Simulation summary

Crystal  Space group  Case  Functional  Remark  Result  measured
Ga2Ba3Ge2  #71  (010) surface, 7.5-Å-thick slab  PBEsol  -  DOS near E_F (about ±0.2 eV) 0.716 states/eV per atom  -
AlNiPdHf  #186  (11-20) surface, 10.4-Å-thick slab  r²SCAN  -  nearest-neighbor distance averaged over all atoms 2.507 angstrom; height difference between the highest and lowest nuclei in the film 8.387 angstrom; shortest interatomic distance 2.369 angstrom  -
Pb6S2Se3Te  #6  Ge dopant on a Pb site (site 5 of 6), substitution level 1/12  SevenNet-l3i5 (machine-learned potential)  -  substitution energy 0.82 eV  -
Cu4IrNb  #216  -  LDA  -  DOS near E_F (about ±0.4 eV) 0.356 states/eV per atom  -
Pt2SnSe6  #162  two-dimensional crystal, 2-layer slab  mBEEF  -  valence band maximum below the vacuum level 6.09 eV  -
scheelite WSrO4  -  Cu dopant on a W site, substitution level 1/8  r²SCAN  -  substitution energy 12.92 eV  -
CoCaSb2  #129  (101) surface, 7.8-Å-thick slab  HSE06  -  DOS near E_F (about ±0.2 eV) 0.255 states/eV per atom; spin polarisation of the electronic states near the Fermi level 55.52 %; maximum local spin moment 2.197 μB  -
RbIrPoO6  P312  neutral Cu interstitial, 27-atom cell  r²SCAN  -  maximum host-atom displacement Δr_max 0.204 angstrom  -
ZrCo6Si4  #187  neutral vacancy on the Co sublattice (12-fold site), 33-atom supercell, referenced to the pure elements  PET-OMat-S (machine-learned potential)  -  formation energy E_f 1.74 eV  -
GaMg2  #189  -  PBEsol  -  DOS near E_F (about ±0.4 eV) 0.415 states/eV per atom  -
MoTa3S7Se  #160  neutral Mo on the Ta site (site 2 of 3), supercell size: 36 atoms  TASK  -  DOS near E_F (about ±0.4 eV) 0.445 states/eV per atom  -
Y5Te  -  thin (110)-oriented layer, ≈13 Å thick, Y → La substitution at the outermost Y sites  vdW-DF-cx  -  computed band gap 0.00 eV  -
ZnRu2Cr  #123  (110) surface, 4.1-Å-thick slab  HSE06  -  DOS near E_F (about ±0.2 eV) 0.417 states/eV per atom  -
In3Ti9O2  #164  neutral vacancy on the O sublattice, supercell size: 28 atoms  PBEsol+DMFT  -  maximum PM-phase persistent d-shell moment 0.354 μB; maximum equal-time d-shell moment 1.694 μB  -
Al4InP2As3  #44  (100) surface, 6.0-Å-thick slab  r²SCAN  -  electron affinity 4.93 eV  -
Au3Sb2  #166  Ga dopant on a Sb site, substitution level 1/14  OFR2  doubtful: it includes the strain energy of another functional's geometry  substitution energy -0.12 eV  -
Co4IrZr  #216  Ni dopant on a Co site, substitution level 1/16  r²SCAN  doubtful: it includes the strain energy of another functional's geometry  substitution energy -0.01 eV  -
AsP  #11  -  HSE06+D3(BJ)  -  computed band gap 0.00 eV  P0.5As0.5 (alloy, Cmce): band gap 0.26 eV (absorption edge from polarised infrared reflection)
AlGa2Ca4  #166  (10-11) surface, 13.1-Å-thick slab  PBEsol  -  E_surf 0.88 J m-2  -
InAl2As3  Pmn21  (100) surface, 8.2 Å film  PBEsol  -  valence band maximum below the vacuum level 5.28 eV  -
MgNi2Al  P4/mmm  -  PBEsol  without LO-TO splitting  highest optical phonon frequency at Γ 327 cm⁻¹  -
FeCo2Ga  Fm-3m  Cu substituting for Fe, 1 in 8  PBEsol  -  a-axis length 5.632 angstrom; mean distance between the dopant and its 8 nearest neighbours 2.468 angstrom; relative change in volume per atom -0.263 %  -
Zn4Cu2Mg  #139  -  HSE12s  -  DOS near E_F (about ±0.2 eV) 0.264 states/eV per atom  -
Y4LaP5  #71  (001) surface, 10.0-Å-thick slab  PBEsol  -  DOS near E_F (about ±0.2 eV) 0.303 states/eV per atom  -